DFT results

## rhombohedral LaIn3Cu4O8 (space group R-3m)
vdW-DF results
average electron effective mass: 0.61 m0

## trigonal PdCo2InSb (space group P3m1)
GGA-PBEsol results
DOS within ~0.2 eV of E_F: 0.759 states/eV per atom
VRH shear modulus G: 57.69 GPa
Hill Young's modulus E_H: 153.2 GPa
elastic stiffness coefficient c11: 236.0 GPa
elastic stiffness coefficient c12: 142.5 GPa
elastic stiffness coefficient c13: 81.21 GPa

## tetragonal ordered Mg0.5Cd0.5S (space group I41/amd)
vdW-DF2 results
ΔE_f: -1.12 eV per atom

## orthorhombic F (space group Fmmm), under 1 GPa
HSE06+D3 results
remark: doubtful: two programs disagree under rVV10
cell length a: 3.138 Å
unit cell dimension b: 5.107 Å
lattice constant c: 7.141 Å
nearest-neighbor distance averaged over all atoms: 1.388 Å
d_min(F–first shell): 1.388 Å
distance from F to its farthest first-shell neighbor: 1.388 Å

## NbZnI4 (space group C2/m)
r2SCAN+D3(BJ) results
average distance from the Zn site to its 6 nearest neighbors: 2.877 Å

## monoclinic AcLaTl2S4 (space group P2/m)
SG4 results
volume: 28.9 Å³ per atom

## tetragonal Ga2SbSe (space group P4/mmm)
MACE-MPA-0 (machine-learned potential) results
lowest q = 0 optical phonon frequency ν_opt (minus sign if imaginary): -84.33 cm-1

## hexagonal ordered Hf0.25Zr0.5Ti0.25N (space group P-6m2)
LDA results
volume: 10.9 Å³ per atom

## triclinic K2InBiI4Br2 (space group P1)
r²SCAN results
harmonic mean of the directional hole effective masses: 0.240 m0
Γ-point frequency of the computational cell's topmost phonon branch: 132.9 cm-1
alloy formation enthalpy from the R3 parent compounds K2InBiBr6 and K2InBiI6: 4.047 meV/atom

## monoclinic K4HClBr2 (space group P2/m), +0.75% isotropic strain within the (001) plane
r²SCAN results
remark: without LO-TO splitting
highest-frequency Γ mode without LO–TO splitting: 481 cm-1

## orthorhombic Cs2PbBrCl2I (space group Imm2)
r²SCAN results
ρ_calc: 4.017 g/cm³
nearest-neighbor distance averaged over all atoms: 3.135 Å
cell length a: 5.681 Å
unit cell dimension b: 5.909 Å
lattice constant c: 18.49 Å
average Br nearest-neighbor distance: 2.961 Å

## TaSe4 (space group P4/mcc)
r²SCAN results
bulk modulus: 58 GPa

## zinc-blende BAs, uniaxial ε_[001] = +3%, ε_⊥ = 0
PBEsol+D3 results
E_strained − E_unstrained: 9.701 meV/atom
stress along the uniaxial loading direction (positive for tension): 7.456 GPa

## rhombohedral V2O3, under biaxial strain of -3% in the (10-10) plane, other dimensions fixed
optB88-vdW+U results
DOS within ~0.2 eV of E_F: 0.198 states/eV per atom
spin polarization near the Fermi level: 99.85 %
largest on-site spin moment: 1.922 μ_B
experiment: unstrained V2O3 (R-3c): ordered moment = 1.2 μB (for V)

## tetragonal BaSe3 (space group P-421m), under 1 GPa
HSE results
calculated smallest direct gap: 2.030 eV
experiment: BaSe3 (P-421m) at ambient pressure: smallest direct gap = 1.7 eV (powder, optical absorption edge)

## rhombohedral Ag2Zn3Al (space group R-3m)
r²SCAN results
ρ_calc: 7.862 g/cm³
nearest-neighbor distance averaged over all atoms: 2.654 Å
cell length a: 4.998 Å
lattice constant c: 12.86 Å
average distance from the Ag site to its 16 nearest neighbors: 3.014 Å